First-principles data

Be2N3Tc (Cm, no. 8) | r²SCAN | ρ 4.92 g/cc | energy relative to the most stable decomposition products 244 meV per atom | E_coh 5.29 eV per atom | electronic density of states at the Fermi level N(EF) 0.11 per eV per atom
Yb6Ni3Al7O24 (I41/a) | r2SCAN+U (remark: the magnetic order is undecided) | net spin moment 0.1 Bohr magnetons per atom
Cd3CsLuTe5 (R3m, no. 160) | HSE06 | calculated band gap 1.9 eV
Li2Se3Si (Cmc21, no. 36) | r2SCAN+rVV10 | net spin moment 0.0 Bohr magnetons per atom
dyscrasite (Ag3Sb) (Pmm2, no. 25) | PBE | ρ 9.17 g/cc | energy relative to the most stable decomposition products 76 meV per atom | E_coh 2.49 eV per atom | electronic density of states at the Fermi level N(EF) 0.30 per eV per atom [expt.: density = 9.72 g/cm³ (dyscrasite, calculated from X-ray cell)]
C3Na2O7 (P21, no. 4) | r²SCAN | ρ 1.92 g/cc | energy relative to the most stable decomposition products 37 meV per atom | E_coh 5.33 eV per atom
Cr2F5K (P21/m, no. 11) | r2SCAN+U+rVV10 | ρ 3.41 g/cc | energy relative to the most stable decomposition products 108 meV per atom
K4CoMo4O15 (P-3) | r2SCAN+U | average volume per atom 16 Å^3/atom [expt.: volume = 15.53 Å³/atom (298 K, diffraction)]
CoLu4MnO8 (P2/m, no. 10) | r2SCAN+U (remark: the magnetic order is undecided) | net spin moment 0.0 Bohr magnetons per atom
As2Fe4Zr (P42/mnm, no. 136) | PBEsol | formation energy -0.5 eV per atom
CsBi2Br7 (P-1) | HSEsol | average volume per atom 37 Å^3/atom
Br3Cl2Ho5O5 (P4/nmm, no. 129) | HSE06 (remark: 4f levels left out) | calculated smallest direct band-gap energy Eg,dir 5.75 eV
GeTe (P213) | r2SCAN+D4 | ρ 5.88 g/cc [expt.: GeTe (R3m): density = 6.17 g/cm³ (single crystal, 298 K)]
GdKO3Pd (C2/m, no. 12) | r2SCAN+rVV10 | formation energy -2.2 eV per atom
D023 zirconium trialuminide | r²SCAN | shear modulus of elasticity 91 GPa | E 214 GPa [expt.: Young's modulus = 196 GPa (tetragonal)]
SrMo2O7 (Cmme) | r²SCAN | average volume per atom 17 Å^3/atom